{"formula": "η-Cu2In", "sg": "P63/mmc", "case": "on the lattice of Ni2In", "xc": "GGA-PBEsol", "near-Fermi-level density of states (DOS, window half-width ≈ 0.2 eV) [states/eV per atom]": 0.171}
{"formula": "CsCl-type CsI", "sg": "Pm-3m", "xc": "r²SCAN", "effective mass of electrons [m₀]": 0.30, "experimental value": "electron mass 0.96 m_e (CsCl type, polaron mass)"}
{"formula": "SnPdCuAg", "sg": "F-43m", "xc": "GGA-PBEsol", "average volume per atom [Å^3/atom]": 15.9}
{"formula": "Ga3InSe3S", "sg": "P3m1", "case": "+1.6% biaxial (0001) strain at constant perpendicular cell length", "xc": "optB86b-vdW", "computed direct band gap [eV]": 0.448}
{"formula": "Zn2SiGeAs4", "sg": "Pc", "xc": "B3LYP", "computed bandgap energy [eV]": 1.81}
{"formula": "WSiC2", "sg": "P3m1", "xc": "r²SCAN", "ρ_calc [g/cm³]": 8.490, "avg. NN distance r_NN [Å]": 1.939, "lattice parameter a [Å]": 3.108, "c-axis length [Å]": 16.55, "average nearest-neighbor distance at the 4-coordinate W site [Å]": 2.040}
{"formula": "In4BP4As", "sg": "Imm2", "xc": "GGA-PBE", "average volume per atom [Å^3/atom]": 23.6}
{"formula": "HfSSe", "sg": "P2/m", "case": "-3% (100) biaxial strain", "xc": "PBE+D3(BJ)", "remark": "doubtful", "energy relative to the unstrained structure [meV/atom]": 21.66}
{"formula": "face-centered cubic Ni", "xc": "DFT-LDA", "bulk modulus K [GPa]": 266, "experimental value": "bulk modulus 177.3 GPa (293 K, unmagnetised, soft)"}
{"formula": "Cu4ICl3", "sg": "P-43m", "xc": "GFN1-xTB (tight binding)", "hole conductivity effective mass (directional harmonic mean) [m₀]": 1.949}
{"formula": "W3SiC4", "sg": "P-43m", "case": "using the Sn3SiC4 cell parameters", "xc": "GGA-PBEsol", "avg. NN distance r_NN [Å]": 2.065, "average nearest-neighbor distance at the 4-coordinate W site [Å]": 2.129}
{"formula": "SnSi5C6", "sg": "Cm", "case": "+2.4% biaxial strain in the (001) plane", "xc": "GFN1-xTB (tight binding)", "computed direct band gap [eV]": 1.838}
{"formula": "violarite (Ni2FeS4)", "xc": "PET-MAD-S 1.6 (machine-learned potential)", "average volume per atom [Å^3/atom]": 14.5, "experimental value": "volume 15.14 Å³/atom (diffraction)"}
{"formula": "Mn2STe", "sg": "P21/m", "case": "under uniaxial strain of -2.4% in the [001] direction", "xc": "GGA-PBE", "computed bandgap energy [eV]": 0.00}
{"formula": "HfSiTe", "case": "sheet", "xc": "GGA-PBEsol", "work function φ [eV]": 4.66}
{"formula": "Pb3Sn2Si3", "sg": "R3m", "case": "-2% (0001) biaxial strain", "xc": "GGA-PBE", "relative change in the (0001) interplanar spacing [%]": 1.095}